Simulation summary

| Formula | Space group | Functional | Volume [Å³ per atom] | observed |
|---|---|---|---|---|
| InKF₄ | Cmc2₁, orthorhombic | DFT (r2SCAN) | 17.3 | - |
| CoHf3Te6 | R-3 | DFT (r2SCAN) | 27.1 | - |
| InAgI₄ | C2, monoclinic | DFT (PBE) | 65.3 | - |
| demicheleite-(I) (BiSI) | - | rev-vdW-DF2 | 30.8 | volume 29.62 Å³/atom (diffraction) |
| KBa2Mn2Bi5 | Cmcm | DFT (r2SCAN) | 34.2 | - |
| Ni₄Zr₃As₄ | I4̄2m, tetragonal | DFT (r2SCAN) | 17.4 | - |
| DyLi₇S₅ | P2/m, monoclinic | DFT (r2SCAN) | 16.9 | - |
| post-perovskite PtCaO₃ | - | DFT (r2SCAN) | 11.4 | volume 11.40 Å³/atom (diffraction) |
| MnBe₄N₄F | I4̄, tetragonal | r²SCAN+rVV10 | 8.1 | - |
| In₂MgPo₄ | I4̄, tetragonal | r²SCAN+rVV10 | 37.7 | - |
| PtPdNiFe | Pmmm, orthorhombic | DFT (r2SCAN) | 13.4 | - |
| SnCdCs₂Po₄ | I4̄2m, tetragonal | r²SCAN+rVV10 | 41.0 | - |
| Cs5AuTe2 | C2/c | DFT (PBE) | 64.9 | - |
| Na5MgSiAs | Pmma | DFT (PBE) | 24.9 | - |
| Mn₅Ge₃C | P6₃/mcm, hexagonal | DFT (r2SCAN) | 12.4 | - |
| Pd₃Se₂S₄ | P2₁/c, monoclinic | DFT (r2SCAN) | 21.1 | - |
| FeCsO₂ | Cc, monoclinic | r²SCAN+U | 18.5 | - |
| Y3BeI3 | P-31m | DFT (r2SCAN) | 34.3 | - |
| LaRb₃I₃Br₃ | C2/c, monoclinic | r²SCAN+rVV10 | 42.0 | - |
| orthorhombic perovskite HfBaS₃ | - | DFT (PBE) | 24.9 | - |
| Ca2Ir2Pt7B5 | Cm | DFT (r2SCAN) | 14.9 | - |
| Mg₃BaTe₄ | I4̄2m, tetragonal | DFT (r2SCAN) | 34.5 | - |
| Hf₂LaTlS₆ | C2/m, monoclinic | DFT (r2SCAN) | 29.7 | - |
| alpha-GaPO₄ | P3₁21, trigonal | hybrid DFT (HSE06) | 13.3 | volume 12.74 Å³/atom (293 K, diffraction) |